## trigonal SSeW (P-3m1)
PBE0@PBE results
calculated band gap: 1.80 eV
measured: SSeW (P3m1): optical gap = 1.9 eV (film, 1 layer, 0 K, photoluminescence)

## tetragonal barium iron lead oxide (BaFe2PbO6) (P4/mmm)
RPBE results
calculated band gap: 0.00 eV

## rhombohedral iron lead silicide (Fe4PbSi3) (R3)
revPBE results
calculated band gap: 0.00 eV

## CdZn5Se6 (P3m1)
HSE06@PBE results
calculated band gap: 1.88 eV
measured: CdZn5Se6 (alloy, F-43m): band gap = 2.43 eV (295 K, free-exciton photoluminescence)

## NaAs (P212121), at 3 GPa
DFT-PBEsol results
calculated band gap: 0.61 eV

## BaCuPbO4 (I4mm), +2.25% biaxial strain in the (100) plane
DFT (LDA) results
calculated band gap: 0.00 eV

## Sb2S3, sheet
DFT (LDA) results
calculated band gap: 0.67 eV

## plumbous chloride, freestanding sheet, +4.5% biaxial strain in its plane
DFT-PBE results
calculated band gap: 2.96 eV

## tetragonal scandium indium gallium nitride (Sc2InGaN4) (P4/mmm)
rSCAN results
calculated band gap: 0.87 eV

## fcc platinum, at 10 GPa
AM05 results
calculated band gap: 0.00 eV
measured: Pt (Fm-3m) at ambient pressure: band gap = 0 eV (a metal, no gap)

## eta2-AlCu, +2% biaxial strain in the (001) plane
r2SCAN+D4 results
calculated band gap: 0.00 eV
measured: unstrained AlCu (C2/m): band gap = 0 eV (metallic, no gap)

## cubic zirconium(IV) oxide, at 9 GPa
r2SCAN+rVV10 results
calculated band gap: 3.97 eV
measured: ZrO2 (cubic fluorite, Fm-3m) at ambient pressure: band gap = 5.8 eV (indirect)

## monoclinic zirconium vanadium molybdenum silicide (ZrVMoSi6) (P2), +1.6% biaxial strain in the (001) plane, other dimensions held
DFT-PBEsol results
calculated band gap: 0.00 eV

## BiSbSe3, freestanding sheet
DFT (LDA) results
calculated band gap: 0.64 eV

## orthorhombic Ni2PdIn3 intermetallic (Cmmm), at 12 GPa
DFT-r2SCAN results
calculated band gap: 0.00 eV

## monoclinic PtS2Se2Zr (Pm)
r2SCAN+D3(BJ) results
calculated band gap: 0.82 eV